According to HSE06, Ba2NbO9P2F (space group P1) has a computed Eg (direct) of 4.92 eV and a computed Eg (with SOC) of 4.86 eV.
According to HSE06 with spin-orbit coupling where it matters, over all directions, Ba6Al2O8(O2) (space group I4/m) has an electron effective mass m* of 1.21 m₀.
At the r2SCAN level, the Tb-Dy-Pd compound TbDy2Pd (space group Pnma) (remark: 4f moments left out) shows a maximum on-site magnetic moment of 0.06 Bohr magnetons, a μ_0M_s of 0.06 T and a Fermi-level spin polarization magnitude of 4 %.
At the r2SCAN level, spinel Co2ZnO4 shows a formation enthalpy of -1.5 eV atom⁻¹.
According to r²SCAN+rVV10, the Sr-Au-Bi compound Sr5Au2Bi5 (space group C2/m) has a crystal density of 7.96 g/cm³, an energy relative to the most stable decomposition products of 32 meV/atom, an atomisation energy per atom of 3.40 eV atom⁻¹ and a DOS(EF) of 0.36 per eV per atom.
Experimentally, Cd3B2O6 (Pnnm) has a volume of 11.70 Å³/atom (290 K, diffraction). According to r2SCAN, Cd3B2O6 (space group P-1) has a volume of 12 Å³ per atom.
According to HSE06, cesium gallium hydride (CsGaH3) (space group C2/m) has a computed band-gap energy of 4.1 eV.
At the r2SCAN level, the dilute limit of Hf doping in cubic Laves phase Cr2Ti shows a ΔH_sol(Hf) of 0.15 eV, an enthalpy of solution of Hf at saturation of 0.20 eV and a change in supercell volume due to one Hf atom of 4.3 Å3.
At the r²SCAN+rVV10 level, tantalum molybdenum rhenium sulfide (TaMoReS6) (space group P1) shows a volume of 18 Å³ per atom.
According to PBEsol, zirconium aluminum carbide (Zr3AlC) (space group Cmcm) has a bulk modulus B0 of 131 GPa.
At the r2SCAN level, the (0001) facet of magnesium iridium oxide (Mg3IrO6) (space group R3) shows an E_surf of 1.1 J/m².
According to r2SCAN, the (116) facet of Sc-Ir-Zn compound Sc4Ir3Zn (space group I4/mmm) has an E_surf of 1.8 J/m².
According to r²SCAN+rVV10, NbIn31Te16Se32 (space group Cm) has a shear modulus of 11 GPa and a Young modulus of 28 GPa.
According to r2SCAN, indium iridium oxide (In6IrO12) (space group R-3) has a maximum on-site magnetic moment of 1.14 Bohr magnetons, a μ_0M_s of 0.00 T and an energy of the lowest non-ferromagnetic order relative to the ferromagnetic state of -5 meV per magnetic atom.
According to r²SCAN+rVV10, the Li-Ba-Ag compound Li3BaAg (space group P2_1/m) (remark: the magnetic order is undecided) has a maximum on-site magnetic moment of 0.09 Bohr magnetons, a μ_0M_s of 0.04 T and a Fermi-level spin polarization magnitude of 5 %.
According to r2SCAN, tantalum vanadium carbide (Ta5VC6) (space group C2/m) has a shear modulus of 224 GPa and a Young modulus of 544 GPa.
At the r²SCAN with the RPA's correction level, the W-Mo compound WMo (space group Fd-3m) shows a mean energy of a vacancy set including the random-phase approximation correction of 3.64 eV.
At the r2SCAN level, scandium hafnium nitride (Sc2HfN3) (space group P-3m1) shows a formation enthalpy of -2.1 eV atom⁻¹.
According to r²SCAN, against HSE06's band edges, an As-for-Ge substitution in Sr2GeO4 (space group Pna2_1) has a donor level below the CBM of 1.51 eV, an acceptor charge transition level referenced to the VBM of 3.96 eV and an energy separation between the deepest defect level and the nearest band edge of 1.51 eV.
At the r2SCAN level, yttrium gallium carbide (Y3GaC) (space group Pm-3m) shows a magnetic moment per atom of 0.0 μ_B/atom.
At the r²SCAN+rVV10 level, LiIn2PSe2 (space group I-4m2) shows a shear modulus of 20 GPa and a Young modulus of 51 GPa.
At the HSE06+MBD-FI (on r²SCAN+rVV10's structures) level, AlGeTe (space group R-3m) (scheme: MBD-FI, parts: layers) shows a HSE06+MBD-FI exfoliation energy of 13.4 meV/Å^2.
According to r²SCAN+rVV10, a neutral Te vacancy in hexagonal GaTe (space group P63/mmc) has a vacancy-induced change in total magnetic moment of 0.00 Bohr magnetons.
At the r2SCAN level, cesium molybdenum oxide (CsMo3O9) (space group C2/m) shows a shear modulus of 25 GPa and a Young modulus of 62 GPa.
At the r²SCAN0 level, magnesium manganese oxide (Mg31MnO32) (space group Pm-3m) shows a volume of 9 Å³ per atom.
According to r2SCAN, barium ruthenium oxide (BaRu2O8) (space group C2/m) has a crystal density of 4.31 g/cm³, an energy relative to the most stable decomposition products of 100 meV/atom, an atomisation energy per atom of 4.66 eV atom⁻¹ and a DOS(EF) of 0.57 per eV per atom.
According to r²SCAN0, Ba24Si7O40P (space group I-4m2) has a volume of 16 Å³ per atom.
At the r²SCAN+rVV10 level, Sc2BiS (space group R-3m) shows a magnetic moment per atom of 0.0 μ_B/atom.
According to r²SCAN+rVV10, the (20-21) facet of scandium bismuth selenide (Sc2BiSe) (space group P-6m2) has an E_surf of 1.0 J/m².
According to r²SCAN+rVV10, the K-Pt-Tl compound K3Pt4Tl4 (space group I-43m) has a volume of 26 Å³ per atom.
At the HSE06 level, lanthanum aluminum rhodium oxide (La24Al7RhO48) (space group Cm) shows a computed band-gap energy of 2.1 eV.
According to r²SCAN+U, SrMgFe2Ti2P6O24 (space group R3) has a crystal density of 3.23 g/cm³ and an energy relative to the most stable decomposition products of 30 meV/atom.